Q: What does DFT-r2SCAN give for Rb2K2AgAuP2 [No. 6] ((010) in-plane biaxial strain of +0.75%)?
A: The volume is 29.9 Å³ per atom.

Task: estimate the AM05 result for LaAuO2 [Pnnm] (+1.5% biaxial strain in the (010) plane).
Answer: volume 17.0 Å³ per atom

Task: estimate the rSCAN result for zinc carbodiimide [No. 166] (remark: doubtful).
Answer: hole mass (harmonic mean over directions) 0.873 m_e

Task: estimate the rVV10 result for In2SSe2 [No. 160].
Answer: formation energy -0.51 eV per atom

Q: What does HSE06+D3 give for In2Al2Ga2Te5Se [No. 8] (uniaxially strained by +3% along [010])?
A: The volume is 32.4 Å³ per atom.

Q: What does DFT-PBEsol give for Ti2VAu [P42/mmc]?
A: The formation energy is -0.31 eV per atom.

Q: What does DFT-HSE06 give for Na2SnS2Te [No. 44] (with the lattice vectors of Ag2SnS2Te)?
A: The calculated band gap is 2.59 eV.

Q: What does r²SCAN+rVV10 give for NiPt3O8 [No. 164] ((0001) in-plane biaxial strain of +2.25%)?
A: The volume is 11.2 Å³ per atom.

Task: estimate the DFT (LDA) result for Na3TaSe4 [I-42m].
Answer: bulk modulus 24 GPa

Q: What does DFT-r2SCAN give for La3B2C2N2 [No. 12] ((100) in-plane biaxial strain of -0.5%)?
A: The lattice constant a is 13.03 Å, the lattice constant b is 3.787 Å, the lattice constant c is 6.646 Å, the density is 5.734 g/cm³, the mean distance to the nearest neighbour is 1.803 Å and the shortest distance from La to its first shell of neighbours is 2.579 Å.

Task: estimate the DFT-HSE06 result for ZnAg2C2O6 [No. 147].
Answer: calculated band gap 3.44 eV

Q: What does DFT (LDA) give for MnZnS2 [No. 156] (non-spin-polarized) (remark: doubtful: it includes the strain energy of another functional's geometry)?
A: The energy relative to the ferromagnetic start is 120.7 meV per Mn atom.

Task: estimate the r²SCAN-L result for C10H4Br4N2 [No. 9] (2 GPa) (remark: doubtful).
Answer: hole mass (harmonic mean over directions) 9.171 m_e

Q: What does PBEsol+DMFT give for Co3AgCu4 [No. 25]?
A: The largest lasting moment of a d shell in the paramagnet is 1.050 μB, the largest instantaneous moment of a d shell is 1.648 μB and the mass enhancement of the quasiparticles is 2.752.

Task: estimate the DFT-PBEsol result for Zr2Ti2MoC4 [No. 8] ((001) in-plane biaxial strain of -4.5%).
Answer: volume 11.4 Å³ per atom

Task: estimate the DFT-PBEsol result for CuAu-ordered InAlAs2 [P-4m2] (at 2 GPa).
Answer: hole mass (harmonic mean over directions) 0.132 m_e

Task: estimate the DFT-HSE06 result for Pb2MgCdSn2Se6 [No. 5] ((010) in-plane biaxial strain of -0.5%).
Answer: calculated band gap 0.60 eV

Q: What does DFT-HSE06 give for Sr3GeO [No. 62]?
A: The calculated smallest direct gap is 0.858 eV and the median energy of the optical transitions is 2.853 eV.

Q: What does PET-OMat-S (machine-learned potential) give for Sc8Ru2ZnCd [No. 139]?
A: The bulk modulus is 69 GPa.

Q: What does DFT-PBEsol give for wurtzite-kesterite CZSiS?
A: The hole mass (harmonic mean over directions) is 0.661 m_e.

Q: What does DD-r²SCANH give for BeCdZnSe3 [No. 44] (-3.6% uniaxial deformation along [010], cell otherwise fixed)?
A: The calculated smallest direct gap is 2.679 eV.

Task: estimate the DFT-r2SCAN result for an atomically thin sheet of Sn2GeSe6 (-0.5% equibiaxial in-plane strain).
Answer: energy relative to the unstrained cell 0.646 meV/atom and mean in-plane stress, positive in tension -0.463 N/m

Q: What does MACE-MPA-0+D3(BJ) (machine-learned potential) give for Ga7AlTe3Se5 [P3m1] (+1.5% biaxial strain in the (0001) plane)?
A: The volume is 26.9 Å³ per atom.

Task: estimate the DFT-PBEsol result for cadmium tin diphosphide chalcopyrite ((001) in-plane biaxial strain of -1.5%).
Answer: energy relative to the unstrained cell 3.775 meV/atom and mean in-plane stress, positive in tension -1.297 GPa

Q: What does DFT-r2SCAN give for Ag4Cu3Al [I4/mmm]?
A: The density of states within about 0.2 eV of the Fermi level is 0.284 states/eV per atom, the shear modulus (Hill average) is 33.35 GPa, the Young's modulus (Hill average) is 91.81 GPa, the elastic constant C11 is 146.0 GPa, the elastic constant C12 is 114.2 GPa and the elastic constant C13 is 115.7 GPa.

Q: What does r²SCAN+D3(BJ) give for CaCuAsF [P4/nmm] (+1% uniaxial strain along [100])?
A: The density of states within about 0.2 eV of the Fermi level is 0.421 states/eV per atom, the energy relative to the unstrained cell is 0.566 meV/atom and the uniaxial stress, positive in tension is 0.480 GPa.

Task: estimate the DFT-r2SCAN result for NpAu2Ge2 [No. 139] (remark: not the ground state).
Answer: density of states within about 0.2 eV of the Fermi level 0.267 states/eV per atom, spin polarisation near the Fermi level 3.71 % and largest spin moment on one atom 3.918 μB

Task: estimate the DFT-r2SCAN result for Ge6SSe4Te [No. 8] (1.5 GPa).
Answer: volume 23.0 Å³ per atom

Task: estimate the SevenNet-l3i5 (machine-learned potential) result for MnCo3Al2 [P4/mmm].
Answer: bulk modulus 220 GPa

Task: estimate the SOGGA result for MgCdTe2 [No. 38].
Answer: median energy of the optical transitions 4.409 eV

Task: estimate the PET-MAD-S 1.6+D3(BJ) (machine-learned potential) result for zinc monoselenide [No. 166].
Answer: volume 24.5 Å³ per atom
Experimentally, ZnSe (F-43m) has a volume of 22.76 Å³/atom (diffraction).

Q: What does DFT (LDA) give for Nb2Cu3Ir [No. 194]?
A: The density of states within about 0.4 eV of the Fermi level is 0.892 states/eV per atom.